Compound & Space group & Case & Method & Remark & Result & measured \\
\hline
brookite TiO2 & Pbca & - & PBEsol & - & formation enthalpy -3.16 eV per atom & formation enthalpy = -941.8 kJ/mol, or -3.254 eV/atom (brookite, 298 K) \\
rhombohedral Zn₂InSc₃O₈ & R3̄m & - & MACE-MPA-0 (machine-learned potential) & without LO-TO splitting & ω_max(Γ) 592 1/cm & - \\
hexagonal CoPt & P6₃/mmc & alternating spin-up and spin-down (0001) planes & TPSS & doubtful: it includes the strain energy of another functional's geometry & ΔE vs. the FM-initialized calculation 119.3 meV per Co atom & - \\
rhombohedral SrMgF₄ & R3̄m & - & PBE & - & mean atomic volume 13.7 Å^3/atom & SrMgF4 (P21): volume = 13.31 Å³/atom (298 K, diffraction) \\
MgTi₂O₄ spinel & Fd3̄m & (001) in-plane biaxial strain of -1.6% & PET-OMat-S (machine-learned potential) & - & strain energy Es 3.551 meV/atom; mean biaxial stress (tension positive) -3.178 GPa & - \\
triclinic ordered Sn₀.₅Ge₀.₅S₁.₅Se₀.₅ & P1 & - & LDA & - & lowest zone-center optical phonon frequency (negative if imaginary) 57.16 1/cm & - \\
orthorhombic VW₃Ge₄Si₄ & Imm2 & under an applied pressure of 5 GPa & SevenNet-0 (machine-learned potential) & - & mean atomic volume 14.0 Å^3/atom & - \\
cubic ordered Si₀.₆₂₅Ge₀.₃₇₅ & P4̄3m & under an applied pressure of 1 GPa & r²SCAN & without LO-TO splitting & ω_max(Γ) 480 1/cm & - \\
trigonal Te & - & uniaxial strain ε = +1% along [11̄00] & r2SCAN+D4 & - & strain energy Es 0.169 meV/atom; uniaxial stress (tension positive) 0.152 GPa & - \\
TiPd2Zn & P4/mmm & - & SCAN & - & calculated band gap 0.00 eV & - \\
rhombohedral ZnSiN₂ & R3m & - & PBEsol+D3 & - & K0 189 GPa & - \\
orthorhombic HfZrO₃Se & Pmm2 & - & MACE-MPA-0+D3(BJ) (machine-learned potential) & - & lowest zone-center optical phonon frequency (negative if imaginary) 73.22 1/cm & - \\